Simulation summary

When MoWS4 (space group P-3m1, #164) (+1% biaxial strain in the (0001) plane) is calculated with r2SCAN+D3(BJ)+SOC, the average volume per atom is 18.2 Å³/atom.
We ran GFN1-xTB (tight binding) on WNbSe4 (space group P-3m1, #164) and found that its average volume per atom is 18.3 Å³/atom.
When cubic STO (space group Pm-3m, #221) is calculated with RPBE, the average volume per atom is 12.6 Å³/atom. Measurements on SrTiO3 (Pm-3m) find a volume of 11.85 Å³/atom (diffraction).
When In5Sb4Bi (space group Imm2, #44) (+1.5% biaxial strain in the (001) plane) is calculated with DFT (PBEsol), the average volume per atom is 35.7 Å³/atom.
When manganese bismuth (space group P63/mmc, #194) (-1.2% biaxial strain in the (0001) plane) is calculated with SevenNet-l3i5 (machine-learned potential), the average volume per atom is 23.0 Å³/atom. Measurements on unstrained MnBi (P63/mmc) find a volume of 24.50 Å³/atom (diffraction).
We ran r2SCAN meta-GGA on LiNaSe2 (space group P-3m1, #164) and found that its average volume per atom is 22.6 Å³/atom.
When Hf2SnSiO8 (space group Pm, #6) is calculated with WC, the average volume per atom is 11.3 Å³/atom.
We ran r2SCAN meta-GGA on SnMg5CaGeO2 (space group Amm2, #38) and found that its average volume per atom is 16.6 Å³/atom.
When NiCu2 (space group I4/mmm) (+1.6% biaxial strain in the (001) plane) is calculated with MEAM (force field), the average volume per atom is 11.6 Å³/atom.
We ran DFT-LDA on GaInSe2 (space group R3m, #160) (+2.4% uniaxial strain along [11-20]) and found that its average volume per atom is 26.0 Å³/atom.
We ran DFT (PBEsol) on InBSb2 (space group R3m, #160) (at 2 GPa) and found that its average volume per atom is 23.1 Å³/atom.
When NaK3Te2O6 (space group P-3, #147) (-3.6% biaxial strain in the (0001) plane) is calculated with r2SCAN+D4, the average volume per atom is 16.9 Å³/atom.
When layered Li2MnO3 (space group C2/m) (+1.5% uniaxial strain along [100]) is calculated with DFT (PBEsol) (remark: not the ground state), the average volume per atom is 8.2 Å³/atom. Measurements on unstrained Li2MnO3 (C2/m) find a volume of 8.24 Å³/atom (diffraction).
When WNb3O8 (space group Cmmm, #65) (-1% biaxial strain in the (010) plane) is calculated with DFT (PBEsol), the average volume per atom is 11.3 Å³/atom.
When MgZnO2 (space group P3m1) (+1% biaxial strain in the (0001) plane) is calculated with r2SCAN meta-GGA, the average volume per atom is 11.9 Å³/atom.
When SnSi7 (space group Pm, #6) (+1.5% biaxial strain in the (100) plane) is calculated with GFN1-xTB (tight binding), the average volume per atom is 23.5 Å³/atom.